First-principles data

* tetragonal RbBF4 [I41/amd, no. 141]: r²SCAN+rVV10 ε(0) 4.3
* triclinic MnBe2Al2 intermetallic [P-1, no. 2]: r2SCAN meta-GGA net magnetic moment μ 0.00 μB per atom
* orthorhombic potassium sodium nickel germanide KNa2NiGe3 [Cmcm, no. 63]: r²SCAN+rVV10 net magnetic moment μ 0.00 μB per atom
* hexagonal potassium molybdenum sulfide KMo3S6 [P-62m, no. 189]: r²SCAN+rVV10 mean atomic volume 21.9 Å^3/atom
* AgMoAsO6 [P3]: r2SCAN meta-GGA calculated Eg (direct) 0.78 eV
* Cu3Al5 [F-43m]: r2SCAN meta-GGA net magnetic moment μ 0.00 μB per atom
* tetragonal Ni2BeZn intermetallic [P4/mmm, no. 123]: r2SCAN meta-GGA net magnetic moment μ 0.00 μB per atom
* tetragonal SiTe2 [I-42d, no. 122]: r²SCAN+rVV10 mean atomic volume 33.1 Å^3/atom
* AcB2C2 [P4/mbm]: PBEsol, Reuss's bound at 300 K PBEsol-calculated K_Reuss at room temperature 148 GPa
* tetragonal thallium mercury indium telluride TlHgInTe4 [I-4, no. 82]: r²SCAN with spin-orbit coupling r²SCAN band gap including spin–orbit coupling 0.23 eV
* BiTe2Br4 [P-1]: r²SCAN+rVV10 mean atomic volume 35.1 Å^3/atom
* tetragonal CaTiPd2 intermetallic [P4/mmm, no. 123]: r2SCAN meta-GGA net magnetic moment μ 0.00 μB per atom
* KMo2S4 [C2/m]: r2SCAN meta-GGA mean atomic volume 21.2 Å^3/atom
* TlSbS2 [R-3m]: HSE06 hybrid DFT mean atomic volume 26.0 Å^3/atom [expt.: TlSbS2 (P-1): volume = 26.66 Å³/atom (diffraction)]
* cubic strontium gold arsenide Sr2AuAs [Fm-3m, no. 225], element: Sr: a learned potential, harmonic, on a structure that the potential relaxed and DFT didn't lowest zone-center optical phonon frequency (MLIP, imaginary shown as negative) 69 cm^-1, maximum phonon frequency at Γ from a machine-learned interatomic potential (no NAC) 131 cm^-1, phonon ω_min over cell-doubling q (ML potential, < 0 if imaginary) 42 cm^-1, MLIP minimum phonon frequency ω_min (negative if imaginary, otherwise 0) 0 cm^-1, maximum phonon frequency (machine-learning potential) 177 cm^-1, average vibrational frequency calculated with a machine-learned force field 95 cm^-1
* orthorhombic HfOCl2 [Immm, no. 71]: r2SCAN meta-GGA optical permittivity ε_opt 3.68